Calculated properties

Rh2O3 (R-3c), biaxially strained by -1.5% in the (10-10) plane by MACE-MPA-0+D3(BJ) (machine-learned potential) -> atomic volume 10.6 Å^3/atom
AlB3N3P (Pmm2) by revPBE+D3(BJ) -> calculated bandgap energy 0.00 eV
La2In (P63/mmc) by PBEsol -> formation enthalpy -0.38 eV atom⁻¹
ordered Cd0.75Zn0.25Se (P21), [001] axis strained uniaxially by +1.5% by PBE -> calculated bandgap energy 0.80 eV
NbWS3Te (P-6m2) by PBE+D3(BJ) -> length of lattice vector a 3.245 Å, c-axis length 25.35 Å, mass per unit volume 7.189 g cm⁻³, mean nearest-neighbour (NN) spacing 2.526 Å
TiSSe (P3m1) by LDA (remark: doubtful: it includes the strain energy of another functional's geometry) -> formation enthalpy -1.32 eV atom⁻¹
ordered W0.5Mo0.5Te2 (P-6m2) by SevenNet-l3i5 (machine-learned potential) (remark: doubtful: it includes the strain energy of another functional's geometry) -> formation enthalpy -0.20 eV atom⁻¹
BiNaS2 (Fdd2) by r2SCAN -> atomic volume 24.0 Å^3/atom
Sr2ZnMoO6 (Fm-3m), at 5 GPa by PET-MAD-S 1.6 (machine-learned potential) -> atomic volume 12.1 Å^3/atom; vs lab value: Sr2ZnMoO6 (I4/m) at ambient pressure: volume = 12.46 Å³/atom (diffraction)
ordered Cd0.5Hg0.5S0.5Se0.5 (P3m1), [0001] axis strained uniaxially by +1.6% by PBEsol -> atomic volume 27.0 Å^3/atom
1T-TiTe2 by PBE+D3(BJ) -> min. optical phonon freq. at Γ (imag. as negative) 101.9 cm⁻¹
ZrTaNb4N6 (P3m1) by PET-MAD-S 1.6 (machine-learned potential) -> formation enthalpy -1.43 eV atom⁻¹
Na2SiO3 (Cmc21), +1% biaxial strain in the (010) plane by PBEsol (remark: without LO-TO splitting) -> highest Γ-point phonon frequency 995 cm⁻¹
ordered Sc0.75Ga0.25N (P4/mmm) by PBE+D3(BJ)-ATM -> bulk modulus K 206 GPa
Ti2LaSbO6 (Cm) by PBE -> calculated bandgap energy 0.00 eV
ordered Ge0.8125Si0.1875 (Cm) by PET-OMat-S (machine-learned potential) -> atomic volume 23.1 Å^3/atom